At the rev-vdW-DF2 level, a nanosheet of ZrSnS4 (C2/m) (2-layer slab) shows an IP of 6.69 eV.

According to HSE06@PBE, a (10-10)-oriented film of BaCl2 (film thickness ~14 Å) has an IP of 7.83 eV.

At the HSE06+D3(BJ) level, the (11-20) face of w-InN (film thickness 7.1 Å) shows an IP of 5.89 eV.

At the DFT-r2SCAN level, a nanosheet of In4Te2SeS (Cm) (2-layer slab) (remark: doubtful) shows an IP of 5.29 eV.

Experimentally, SnSe (orthorhombic (GeS-type, Pnma)) has an ionisation energy of 4.92 eV ((100) face, XPS secondary cut-off). At the DFT (LDA) level, a nanosheet of orthorhombic SnSe (Pnma) (1 monolayer) shows an IP of 4.69 eV.

According to PBE0@PBE, the (110) face of ordered PbSe0.5S0.5 (P4/mmm) (film thickness 6.1 Å) has an IP of 5.18 eV.

At the DFT-PBE level, the (10-10) face of AgLiCl2 (R-3m) (film thickness 6.5 Å) shows an IP of 5.90 eV.

According to DFT-PBE, the (11-20) face of Pb2SnS2Te (P3m1) (film thickness 4.3 Å) has an IP of 4.65 eV.

At the PBE+D3(BJ) level, the (11-20) surface of Ga2PAs (P3m1) (7.8 Å film) shows an IP of 5.36 eV.

At the DFT-PBEsol level, the (010) face of ordered Si0.5Ge0.5 (Ama2) (slab thickness 5.5 Å, H-passivated) shows an IP of 5.20 eV.

Experimentally, AlAs (F-43m) has an ionisation energy of 6 eV. At the DFT-HSE06 level, the (11-20) face of WZ AlAs (film thickness 10.0 Å) shows an IP of 5.92 eV.

At the r2SCAN+rVV10 level, a nanosheet of HfSe2 shows an IP of 5.91 eV.

At the revPBE level, the (010) face of Sn3GeSi2 (Imm2) (slab thickness 6.5 Å, H-passivated) shows an IP of 4.18 eV.

Experiment gives BaS (cubic, Fm-3m) an ionisation energy of 4.9 eV (298 K, photoelectric threshold). According to DFT-PBE, the (110) face of rock salt BaS (Fm-3m) (film thickness 15.7 Å) has an IP of 3.67 eV.

At the rVV10 level, a nanosheet of 3R-MoSSe (R3m) (3-layer slab) (remark: doubtful) shows an IP of 4.21 eV.

According to rVV10, a nanosheet of PbO (P4/nmm) (2-layer slab) has an IP of 4.48 eV.

As measured, MoS2 (2H monolayer, P63/mmc) has an ionisation energy of 6.02 eV (monolayer, UPS). At the PBE0@PBE level, a nanosheet of 3R-MoS2 (R3m) (3-layer slab) (remark: doubtful) shows an IP of 5.86 eV.

According to DFT (LDA), the (11-20) surface of R8 Si (R-3) (16.5 Å film, hydrogen-capped) has an IP of 4.51 eV.

According to DFT-HSE06, a sheet of NbMoReS6 has an IP of 6.12 eV.

According to DFT-PBE, the (11-20) surface of MgSnSSe (R3m) (3.9 Å film) has an IP of 5.17 eV.

According to DFT-r2SCAN, the (100) face of ordered Ge0.5Si0.5O2 (P-42_1m) (film thickness 8.5 Å) has an IP of 8.87 eV.

At the DFT-PBEsol level, the (010) surface of Ga2AlAs3 (Imm2) (6.0 Å film) shows an IP of 5.25 eV.

At the SCAN level, a nanosheet of ordered Sb2Se1.5Te1.5 (C2/m) (2-layer slab) shows an IP of 4.98 eV.

At the HSE03 level, a nanosheet of ordered SnS0.75Se1.25 (Pm) (2-layer slab) (remark: doubtful) shows an IP of 6.37 eV.